r2SCAN gives KYO2 (space group R-3m, No. 166) (remark: without LO-TO splitting) a highest zone-center phonon of 480 cm⁻¹.
r2SCAN gives LaRhAlSi (space group Cmcm, No. 63) a magnetic moment of 0.00 μB per atom.
HSE06 predicts that FrPb2Ta3O10 (space group Amm2) has a calculated band gap of 3.59 eV.
HSE06 predicts that BPN2 (space group Pmn21, No. 31) has a magnetic moment of 0.00 μB per atom.
vdW-DF3-opt2 predicts that NaLiO (space group P4/nmm, No. 129) has a magnetic moment of 0.00 μB per atom.
r2SCAN gives CaTiN2 (space group Pmmn, No. 59) (remark: or more) an electron mass in the heaviest direction of 50 mₑ.
PBE gives Ce2GeSi3 (space group P-6m2) a density of 5.94 g/cm³, an energy above competing phases of 40 meV/atom, a cohesive energy of 4.97 eV/atom and a states at Fermi level of 1.15 per eV per atom.
r2SCAN gives NaNbO3 (space group Pnma, No. 62) a formation energy of -2.73 eV per atom. As measured, NaNbO3 (Pbcm) has a formation enthalpy of -1315.9 kJ/mol (298 K).
PBEsol gives LaYAu (space group Pnma, No. 62) a mean linear thermal expansion at 300 K in the full quasi-harmonic approximation by PBEsol of 14.3 10⁻⁶/K and a share of the other modes' expansion at 300 K that stiffening modes cancel, by PBEsol of 0.0 %.
r2SCAN gives diopside (CaMgSi2O6) (space group C2/c) a magnetic moment of 0.00 μB per atom.
r²SCAN+rVV10 gives Y2Ni2I (space group P63/mmc, No. 194) a spin polarisation of the current, negative for the minority spin of 15 %, a root-mean-square Fermi velocity of 2.21 10⁵ m/s, a lowest plasma frequency of any direction of 1.01 eV, a resistivity times mean free path of 27.4 10⁻¹⁶ Ω m², a resistivity times mean free path, along the best axis of 20.0 10⁻¹⁶ Ω m² and a resistivity times mean free path, along the worst axis of 105.0 10⁻¹⁶ Ω m².
r²SCAN with spin-orbit coupling gives Ga7Ge2Sb9H2 (space group Amm2, No. 38) a band gap with spin-orbit coupling in r2SCAN of 0.46 eV.
optB86b-vdW predicts that AgAuCl4 (space group C2/c, No. 15) has a volume of 24.2 Å³ per atom. As measured, AgAuCl4 (C2/c) has a volume of 24.88 Å³/atom (diffraction).
r2SCAN predicts that ScVN2 (space group P63/mmc, No. 194) has a magnetic moment of 0.00 μB per atom.
PBE gives rock-salt NbC a magnetic moment of 0.00 μB per atom.
r2SCAN predicts that Ba5O4(O2) (space group Cm, No. 8) has an electronic permittivity of 3.85, a lowest optical vibration at Γ of 61 cm⁻¹, a highest vibration at Γ, with the longitudinal shift of 934 cm⁻¹ and a mean frequency of the polar vibrations of 109 cm⁻¹.
r2SCAN gives Y3Ag5 (space group P-62m, No. 189) a spin polarisation of the current, negative for the minority spin of 0.0 %.
r2SCAN gives Mg6HgCd2 (space group P-62m, No. 189) a density of 4.94 g/cm³, an energy above competing phases of -2 meV/atom, a cohesive energy of 1.57 eV/atom and a states at Fermi level of 0.28 per eV per atom.
r2SCAN gives NaLuSi (space group F-43m, No. 216) a formation energy of -0.23 eV per atom.
r²SCAN+rVV10 gives TlCa2SbTe4 (space group Cmmm, No. 65) a lowest optical vibration at Γ of 38 cm⁻¹ and a highest vibration at Γ, with the longitudinal shift of 196 cm⁻¹.
r²SCAN+rVV10 predicts that Cu4HfS4 (space group I-42m, No. 121) has a formation energy of -0.69 eV per atom.
r2SCAN gives Rb2V3O6F5 (space group Amm2) a formation energy of -2.77 eV per atom.
r²SCAN+rVV10 gives TlScTe2 (space group P63/mmc) a density of 6.65 g/cm³ and a cohesive energy of 3.95 eV/atom.
r2SCAN gives Pb2InNb3O10 (space group Pmc21, No. 26) a volume of 15.1 Å³ per atom.